{"compound": "cubic thallous bromide", "space_group": "#216", "system": "on the lattice of TlCl", "method": "HSE06@PBE", "calculated Eg (direct) [eV]": 3.534, "measured": "unstrained TlBr (Pm-3m): smallest direct gap 3.05 eV (optical)"}